Within HSE, Pb4CdS3Se2 (#107) (under biaxial strain of +0.75% in the (110) plane) is found to have a V/N of 27.0 Å3/atom.
Hg3ZnS2Te2 (Amm2) was studied in OFR2, where its V/N equals 28.3 Å3/atom.
Cu2HgSiSe2Te2 (#5) was studied in DFT-LDA, where its V/N equals 24.2 Å3/atom.
RbAcSeTe (R3m) was studied in GGA-PBEsol, where its V/N equals 38.5 Å3/atom.
Within GGA-PBEsol, La3ZnIn2 (#123) is found to have a V/N of 28.0 Å3/atom.
Within HSE, Zr4Al (I4/m) is found to have a V/N of 21.7 Å3/atom.
L1₂-ordered Pt3Ag was studied in HSE, where its V/N equals 15.5 Å3/atom. Experiment gives it a volume of 14.83 Å³/atom (diffraction).
Ca3CuAg2 (#123) was studied in GGA-PBEsol, where its V/N equals 23.1 Å3/atom.
InGa3NAs3 (#6) was studied in DFT-LDA, where its V/N equals 20.1 Å3/atom.
Within GGA-PBEsol, Cu2HgZrSe2Te2 (Fmm2) (+1% biaxial strain in the (100) plane) is found to have a V/N of 26.6 Å3/atom.
Hf2ZrGa3Al6 (#69) (2 GPa) was studied in HISS+SOC, where its V/N equals 16.8 Å3/atom.
Within PET-OMat-S+D3(BJ) (machine-learned potential), Li2ThSnSe4 (P2/m) (-1% biaxial strain in the (001) plane) is found to have a V/N of 23.4 Å3/atom.
Zn2HgAsI3 (#6) (under biaxial strain of +0.8% in the (010) plane) was studied in HSE, where its V/N equals 36.1 Å3/atom.
Within DFT-LDA, TiAu2Cu (#99) is found to have a V/N of 15.1 Å3/atom.
Cu2Ga2Al (#164) was studied in DFT-LDA, where its V/N equals 14.2 Å3/atom.
Within r²SCAN, Hf2TiMoN4 (P2/m) is found to have a V/N of 10.7 Å3/atom.
Within DFT-LDA, NiSn (P63/mmc) (-0.75% uniaxial strain along [0001]) is found to have a V/N of 16.3 Å3/atom. Experimentally, unstrained NiSn (P63/mmc) has a volume of 18.18 Å³/atom (diffraction).
Within r2SCAN+SOC, WCu4 (#87) is found to have a V/N of 12.4 Å3/atom.
Within EAM (force field), WMo (#11) is found to have a V/N of 15.8 Å3/atom.
Within DFT-LDA, BaSr2S3 (P-3m1) is found to have a V/N of 27.5 Å3/atom.
Within r²SCAN, Mg2Zn2S3Te (P3m1) (at 6 GPa) is found to have a V/N of 21.5 Å3/atom.
Zr3NiN (Cmcm) was studied in PET-OMat-S (machine-learned potential), where its V/N equals 16.3 Å3/atom.
Within HSE, CaCoS2O8 (#12) is found to have a V/N of 12.6 Å3/atom.
Within PET-OMAD-S (machine-learned potential), PdB (#164) is found to have a V/N of 10.8 Å3/atom.